rock-salt CrN (Fm-3m) by GGA-PBE (remark: not the ground state) => D(E) averaged from about 0.2 eV below to about 0.2 eV above E_F 1.158 states/eV per atom, average electron speed at the Fermi level 2.148 10⁵ m/s, spin polarization near the Fermi level 71.54 %, maximum spin magnetic moment on a single atom 2.417 μ_B; vs experiment: ordered moment 2.4 μB (for Cr, in the orthorhombic phase below the Néel point, by neutron diffraction)
Pt₃NiGeSi₃ (Pm, no. 6), under uniaxial strain of +3% in the [001] direction by r²SCAN => D(E) averaged from about 0.2 eV below to about 0.2 eV above E_F 0.298 states/eV per atom, E(ε) − E(0) 7.476 meV atom⁻¹, uniaxial tensile stress (negative in compression) 5.206 GPa
GeGaSbS₄ (I-4m2, no. 119) by GGA-PBE => D(E) averaged from about 0.2 eV below to about 0.2 eV above E_F 0.195 states/eV per atom
ordered In₀.₅Ga₀.₅N (P4/mmm, no. 123) by revPBE (remark: doubtful) => D(E) averaged from about 0.2 eV below to about 0.2 eV above E_F 0.125 states/eV per atom
ordered In₀.₈Ga₀.₂P₀.₂As₀.₈ (I4mm, no. 107), under biaxial strain of +0.75% in the (001) plane by GGA-PBE => D(E) averaged from about 0.2 eV below to about 0.2 eV above E_F 0.582 states/eV per atom, E(ε) − E(0) 1.075 meV atom⁻¹, average of the two in-plane principal stresses (tension taken as positive) 1.031 GPa
Ga₄Ge₃ (C2/m, no. 12) by PW91 => D(E) averaged from about 0.2 eV below to about 0.2 eV above E_F 0.408 states/eV per atom
LaTiAl₄ (P6/mmm, no. 191), under uniaxial strain of +4.5% in the [11-20] direction by r2SCAN+SOC => D(E) averaged from about 0.2 eV below to about 0.2 eV above E_F 0.639 states/eV per atom, E(ε) − E(0) 17.14 meV atom⁻¹, uniaxial tensile stress (negative in compression) 5.866 GPa
HfNbTi₂Si₄ (Pmmm, no. 47) by r²SCAN (remark: doubtful: the cell's symmetry or starting geometry may have kept it from a lower structure) => D(E) averaged from about 0.2 eV below to about 0.2 eV above E_F 0.525 states/eV per atom
AgCu₃InBi (P-6m2, no. 187) by r²SCAN => D(E) averaged from about 0.2 eV below to about 0.2 eV above E_F 0.305 states/eV per atom
Cu₂Al₃ (P-3m1, no. 164), under biaxial strain of -1.6% in the (0001) plane by r²SCAN => D(E) averaged from about 0.2 eV below to about 0.2 eV above E_F 0.200 states/eV per atom, E(ε) − E(0) 6.993 meV atom⁻¹, average of the two in-plane principal stresses (tension taken as positive) -4.979 GPa
Zr₅C₂N₃ (R-3m, no. 166) by r2SCAN+rVV10 => D(E) averaged from about 0.2 eV below to about 0.2 eV above E_F 0.234 states/eV per atom
Ca₂RuNbO₆ (I4/m, no. 87), cell parameters taken from Sr₂RuNbO₆ by GGA-PBE => D(E) averaged from about 0.2 eV below to about 0.2 eV above E_F 0.393 states/eV per atom, spin polarization near the Fermi level -94.07 %, maximum spin magnetic moment on a single atom 0.778 μ_B
Ni₃Sn₄ (C2/m, no. 12), biaxially strained by +1.6% in the (010) plane, cell otherwise fixed by AM05 => D(E) averaged from about 0.2 eV below to about 0.2 eV above E_F 0.416 states/eV per atom
MoWN2 (P-3m1) by DFT-LDA => D(E) averaged from about 0.2 eV below to about 0.2 eV above E_F 0.452 states/eV per atom, average electron speed at the Fermi level 7.188 10⁵ m/s
ordered Hf₀.₄Zr₀.₂Ti₀.₄N (I4/mmm, no. 139), under biaxial strain of +0.75% in the (001) plane by DFT-LDA => D(E) averaged from about 0.2 eV below to about 0.2 eV above E_F 0.398 states/eV per atom
NiSe (P4/nmm, no. 129) by DFT-LDA => D(E) averaged from about 0.2 eV below to about 0.2 eV above E_F 1.130 states/eV per atom, average electron speed at the Fermi level 3.023 10⁵ m/s
AgPd (P3m1, no. 156), under biaxial strain of -2.4% in the (11-20) plane by AM05 (remark: doubtful) => D(E) averaged from about 0.2 eV below to about 0.2 eV above E_F 0.688 states/eV per atom
theta-Ni₂Si (P6₃/mmc, no. 194), at p = 10 GPa by r²SCAN => D(E) averaged from about 0.2 eV below to about 0.2 eV above E_F 0.528 states/eV per atom
cubic perovskite SrNbO₃ by PBE+U (remark: doubtful) => D(E) averaged from about 0.2 eV below to about 0.2 eV above E_F 0.251 states/eV per atom
La₂CuAl (P4/mmm, no. 123), under uniaxial strain of -1.5% in the [001] direction by DFT-LDA => D(E) averaged from about 0.2 eV below to about 0.2 eV above E_F 0.883 states/eV per atom, average electron speed at the Fermi level 3.185 10⁵ m/s
ordered GaP₀.₅Sb₀.₅ (P3m1, no. 156) by PBE+SOC (remark: doubtful) => D(E) averaged from about 0.2 eV below to about 0.2 eV above E_F 0.040 states/eV per atom
ordered Cd₀.₄Zn₀.₆O (Immm, no. 71), at p = 4 GPa by PBE+D3 (remark: doubtful) => D(E) averaged from about 0.2 eV below to about 0.2 eV above E_F 0.055 states/eV per atom
Ta2WCN2 (P3m1) by GGA-PBE => D(E) averaged from about 0.2 eV below to about 0.2 eV above E_F 0.108 states/eV per atom
SrPd₂As₂ (I4/mmm, no. 139) by GGA-PBEsol => D(E) averaged from about 0.2 eV below to about 0.2 eV above E_F 0.380 states/eV per atom, free-carrier plasma energy averaged over all directions 4.849 eV, ħω_p,ab 4.360 eV, intraband plasma frequency ω_p (E ∥ c) 5.702 eV, direction-averaged ρλ 14.66 10⁻¹⁶ Ω m², bulk resistivity × MFP, basal plane 17.51 10⁻¹⁶ Ω m²
TiMoSi (F-43m, no. 216) by GGA-PBEsol => D(E) averaged from about 0.2 eV below to about 0.2 eV above E_F 0.837 states/eV per atom, average electron speed at the Fermi level 2.283 10⁵ m/s
CuSe (P6₃mc, no. 186) by PBEsol+D3(BJ) => D(E) averaged from about 0.2 eV below to about 0.2 eV above E_F 0.718 states/eV per atom, average electron speed at the Fermi level 4.959 10⁵ m/s
Si₃GeSn₂ (Imm2, no. 44), under uniaxial strain of +1.6% in the [001] direction by SCAN => D(E) averaged from about 0.2 eV below to about 0.2 eV above E_F 0.057 states/eV per atom, E(ε) − E(0) 1.881 meV atom⁻¹, uniaxial tensile stress (negative in compression) 1.439 GPa
VMoN₂ (P-3m1, no. 164), under uniaxial strain of +3% in the [0001] direction by GGA-PBEsol => D(E) averaged from about 0.2 eV below to about 0.2 eV above E_F 0.478 states/eV per atom, average electron speed at the Fermi level 5.035 10⁵ m/s, E(ε) − E(0) 18.48 meV atom⁻¹, uniaxial tensile stress (negative in compression) 21.80 GPa
ordered Sn₀.₆Ge₀.₄ (P4/mbm, no. 127), ε = +1% along [110], all other strain components zero by AM05 => D(E) averaged from about 0.2 eV below to about 0.2 eV above E_F 0.473 states/eV per atom
AuNiSb2 (P-3m1) by GGA-PBE => D(E) averaged from about 0.2 eV below to about 0.2 eV above E_F 0.437 states/eV per atom, average electron speed at the Fermi level 6.768 10⁵ m/s
CoCu (P2/m, no. 10) by GGA-PBE => D(E) averaged from about 0.2 eV below to about 0.2 eV above E_F 0.916 states/eV per atom, spin polarization near the Fermi level -63.33 %, maximum spin magnetic moment on a single atom 1.675 μ_B
Ta₆CN₂ (P312, no. 149) by BLYP => D(E) averaged from about 0.2 eV below to about 0.2 eV above E_F 0.301 states/eV per atom